Calculated properties

Sr2TiHfO6 (I4/m) / RPBE (remark: doubtful) / directional harmonic mean hole mass ⟨1/m_h*⟩⁻¹: 2.048 mₑ
pyrochroite H2MnO2, two-dimensional crystal, 3 layers / LDA+U (remark: not the ground state) / largest on-site spin moment: 4.644 μB
tetragonal Re2Al intermetallic (I4/mmm, No. 139), neutral Al_{Re}, 27-atom cell, Al-rich / GGA-PBEsol / formation energy E_f: 1.0 eV
monoclinic Cd3SSeTe (Cm, No. 8) / GGA-PBE / cell volume per atom: 30 A^3/atom
AuCu3-type In3Sc, (1 1 1) surface, 12.9 Å film / revPBE (remark: doubtful: it includes the strain energy of another functional's geometry) / surface formation energy: 0.4 J m⁻²
4H-SiC (P63mc), (10-10) surface, 10.7 Å film, hydrogen-capped / GGA-PBEsol / valence band maximum below the vacuum level: 5.0 eV
rhombohedral AlInPAs (R3m, No. 160), (11-20) surface, 16.3 Å film / GGA-PBEsol / surface formation energy: 0.6 J m⁻²
Sc4InGa (P-6m2), (11-20) surface, 5.0 Å film / GGA-PBE / mean distance to the closest neighbouring atom: 2.923 angstrom / film thickness (nucleus to nucleus): 3.161 angstrom / shortest nearest-neighbor distance: 2.863 angstrom
rhombohedral GaInSSe (R3m, No. 160) / PBE+D3 (remark: without LO-TO splitting) / top zone-centre optical mode: 302 cm-1
tetragonal magnesium silver antimonide MgAgSb (I-4m2, No. 119), Te_{Sb}, under +1.2% of biaxial strain in the (001) plane, 1 in 8 / PBE+D3(BJ) (remark: doubtful: it includes the strain energy of another functional's geometry) / substitution energy E_sub: 0.1 eV
KAgLi2Ta2Nb2O12 (R3) / GGA-PBE (remark: doubtful: the cell and its end members may not have kept one structure) / energy relative to the composition-weighted average of AgLiTaNbO6 and KLiTaNbO6 in their R3 forms: 6.487 meV per atom
rhombohedral InCuSSe (R3m, No. 160), (11-20) surface, 4.0 Å film / PET-OMAD-S (machine-learned potential) / surface formation energy: 0.3 J m⁻²
Rh (Fm-3m) / optB86b-vdW / near-Fermi-level density of states (DOS, window half-width ≈ 0.4 eV): 1.405 states/eV per atom / isotropically averaged Drude plasma energy: 10.09 eV / ρ_0λ averaged over transport directions: 3.221 10⁻¹⁶ Ω m²; vs expt.: plasma energy = 4.16 eV (from infrared Drude fit, optical); Rh (Fm-3m): product of resistivity and mean free path = 4.5 10⁻¹⁶ Ω m² (film, by Fuchs' model, Fuchs-Sondheimer fit of resistivity against thickness)
rock-salt SrTe (Fm-3m), (110) surface, 7.1 Å film / RPBE / calculated E_g (direct): 1.065 eV; vs expt.: bulk SrTe (Fm-3m): smallest direct gap = 3.6 eV (optical spectroscopy)
hexagonal AgAl intermetallic (P-6m2, No. 187), (11-20) surface, 6.0 Å film / PBE+D3(BJ) (remark: doubtful: it includes the strain energy of another functional's geometry) / surface formation energy: 1.3 J m⁻²
β-GaSe (P63/mmc) / PBE+rVV10L / calculated VBM–CBM gap: 0.8 eV; vs expt.: band gap = 2.0 eV
tetragonal ordered Mg0.8Cd0.2S (I-4m2, No. 119), (1 0 0) surface, 8.1 Å film / GGA-PBEsol / surface formation energy: 0.6 J m⁻²
monoclinic SiGe2N4 (P21/m, No. 11) / GGA-PBE / cell volume per atom: 12 A^3/atom
monoclinic Se2S (C2, No. 5) / PBE+D4 / electron effective mass m*: 0.18 mₑ
monoclinic AgCu2Al3 intermetallic (C2, No. 5) / GGA-PBEsol / unit cell dimension a: 4.747 angstrom / length of lattice vector b: 8.007 angstrom / length of lattice vector c: 4.674 angstrom / calculated density: 6.136 g cm⁻³ / mean distance to the closest neighbouring atom: 2.634 angstrom / interaxial angle β in the conventional cell: 105.8 degrees
monoclinic scandium aluminum nitride ScAl5N6 (C2/m, No. 12), (0 1 0) surface, 8.8 Å film / r²SCAN / valence band maximum below the vacuum level: 4.8 eV
rhombohedral HfSiC2 (R3m, No. 160), P_{C} (next to 3 Hf and 1 Si), under +2.25% of biaxial strain in the (0001) plane (on the ordered crystal's own axes), 7.14% P / GGA-PBE / total magnetic moment per cell: 0.912 μB / largest on-site spin moment: 0.065 μB
rhombohedral indium gallium oxide InGaO3 (R-3, No. 148), neutral Va_{Ga}, 40-atom cell / GGA-PBE / average outward displacement of the defect's nearest neighbors: 0.220 angstrom / largest atomic shift in the host crystal: 0.307 angstrom
HfSn3Te2S6, sheet / r²SCAN / near-Fermi-level density of states (DOS, window half-width ≈ 0.4 eV): 0.136 states/eV per atom
monoclinic Sn3Ge8Si3 (Cm, No. 8) / r²SCAN / calculated VBM–CBM gap: 0.0 eV
hexagonal LiAuSn intermetallic (P63/mmc, No. 194), (10-10) surface, 16.4 Å film / GGA-PBE / mean distance to the closest neighbouring atom: 2.814 angstrom / film thickness (nucleus to nucleus): 15.15 angstrom / shortest nearest-neighbor distance: 2.674 angstrom
hexagonal FeGe (P6/mmm), (10-10) surface, 5.7 Å film / GGA-PBE / near-Fermi-level density of states (DOS, window half-width ≈ 0.2 eV): 0.631 states/eV per atom / spin polarization P close to the Fermi level: -39.87 % / largest on-site spin moment: 2.114 μB
monoclinic Al3In5P2Sb6 (Pm, No. 6), Si_{P} (next to 3 Al and 1 In), 1 in 4 / GGA-PBEsol / substitution energy E_sub: 1.2 eV
tetragonal barium chromium arsenide BaCr2As2 (I4/mmm, No. 139), (1 0 1) surface, 7.8 Å film / GGA-PBE (remark: not the ground state) / near-Fermi-level density of states (DOS, window half-width ≈ 0.2 eV): 0.623 states/eV per atom / spin polarization P close to the Fermi level: -19.61 % / largest on-site spin moment: 3.335 μB
Cu2Sb-type AlMnGe (P4/nmm, No. 129), (1 0 0) surface, 5.8 Å film / GGA-PBEsol (remark: doubtful) / spin polarization P close to the Fermi level: -22.86 %
rhombohedral ordered Hf0.5Zr0.5N (R-3m, No. 166), Mo_{Zr}, 1 in 7 / GGA-PBE / near-Fermi-level density of states (DOS, window half-width ≈ 0.4 eV): 0.329 states/eV per atom
monoclinic scandium indium nitride Sc2InN3 (P21/m, No. 11) / GGA-PBEsol / unit cell dimension a: 5.527 angstrom / length of lattice vector b: 3.222 angstrom / length of lattice vector c: 7.855 angstrom